## BiMg2SbSr2 (space group I4mm), 1 + 1 superlattice
PBEsol results
volume: 29.6 Å³/atom

## Co4SnU (space group F-43m)
PET-OMat-S (machine-learned potential) results
volume: 14.1 Å³/atom

## CoGeLaP (space group P4/nmm)
PBEsol results
volume: 19.0 Å³/atom

## YLuLa6O2 (space group Pmma), 2 + 2 superlattice
PBEsol results
volume: 26.2 Å³/atom

## Ag3Ba4Cu3 (space group P2/m), 1 + 1 superlattice
r2SCAN results
volume: 31.3 Å³/atom

## LiPdAu (space group Imma), 1 + 1 superlattice
PBEsol results
volume: 17.5 Å³/atom

## La2VWN4 (space group Pmmm), 3 + 3 superlattice
PBEsol results
volume: 13.6 Å³/atom

## Sc4CoZnAlGa (space group R3m), 1 + 1 superlattice
SevenNet-0 (machine-learned potential) results
volume: 18.1 Å³/atom

## cubic calcium metasilicate perovskite
AM05 results
volume: 9.2 Å³/atom
experiment: CaSiO3 (P-1): volume = 13.36 Å³/atom (diffraction)

## Hf3NiPt2 (space group P21/m)
HSE06 results
volume: 17.9 Å³/atom

## zinc-blende cobalt mononitride
r2SCAN results
volume: 9.4 Å³/atom

## Os4Ga (space group I4/m)
optPBE-vdW results
volume: 14.6 Å³/atom

## ordered Na2Si0.5Ge0.5O3 (space group Cm), 1 + 1 superlattice
SOGGA results
volume: 13.4 Å³/atom

## CaMgLa2Ga8 (space group P-4m2), 1 + 1 superlattice
r2SCAN results
volume: 20.9 Å³/atom

## AlBZr3 (space group Pm-3m)
r2SCAN results
volume: 19.6 Å³/atom

## AgCo8Fe (space group P2/m), 1 + 1 superlattice
EAM (force field) results
volume: 11.9 Å³/atom